crystal & space group & case & measured & theory & remark & ionization energy [eV] \\
\hline
3R-tungsten(IV) sulfide & R3m & freestanding sheet, 2 layers & WS2 (R3m): ionisation energy = 5.74 eV (film, 1 layer) & DFT (LDA) & doubtful & 5.43 \\
SnSi2Ge3(1 0 0) & I-4m2 & 8.1 Å film, hydrogen-capped & - & DFT (LDA) & - & 4.23 \\
zinc blende tin monocarbide(1 1 0) & F-43m & 7.1 Å film, hydrogen-capped & - & DFT (r2SCAN) & - & 4.73 \\
SnSi3(0 1 0) & Fmm2 & 19.2 Å film, hydrogen-capped & - & SCAN & - & 4.45 \\
InGaN2(0 1 0) & Pmc21 & 11.7 Å film & - & DFT-PBE & - & 4.91 \\
Sn3S2Se4 & Cm & freestanding sheet, 2 layers & - & r2SCAN+rVV10 & doubtful & 6.18 \\
CdHgSeTe & P3m1 & (11-20) surface, 8.9 Å film & - & HSEsol & - & 6.01 \\
Ba3ZnP2S(1 1 0) & P4/mmm & 16.5 Å film & - & HSE06@PBE & - & 3.81 \\
In4AlP3As2(11-20) & R3m & 8.3 Å film & - & r2SCAN+rVV10 & - & 5.46 \\
WMoTe2S2 & - & sheet & - & hybrid DFT (HSE06) & - & 5.33 \\
zirconium(IV) oxide(1 0 0) & Pca21 & 10.5 Å film & - & HSE06@PBE & - & 8.54 \\
Si2GeSn(11-20) & P3m1 & 4.1 Å film, hydrogen-capped & - & DFT-PBE & - & 5.46 \\
Cr3AlO4Cl4 & - & freestanding sheet & - & hybrid DFT (HSE06) & doubtful & 7.68 \\
Sr2HfZrO6(1 0 0) & I4/m & 11.6 Å film & - & DFT-PBE & - & 5.93 \\
MoSeTe & Cm & freestanding sheet, 1 layer & - & DFT (LDA) & doubtful & 5.08 \\
GeSiO4(0 1 0) & Cmmm & 15.3 Å film & - & r2SCAN+rVV10 & - & 8.04 \\